Computed values

| compound | symmetry | case | theory | remark | result | measured |
|---|---|---|---|---|---|---|
| B2 RuGa | Pm-3m | - | r2SCAN | - | cell volume per atom 13.5 Å³/atom | volume 13.64 Å³/atom (diffraction) |
| perovskite CaZrS3 | Pnma | interstitial Ca | HSE06 | further charges may be stable | ε(+2/+1) − E<sub>v</sub> 2.01 eV; E<sub>c</sub> − ε(+2/+1) 0.01 eV; ε(+1/0) − E<sub>v</sub> 2.03 eV; donor ionization energy (+1/0) 0.00 eV | - |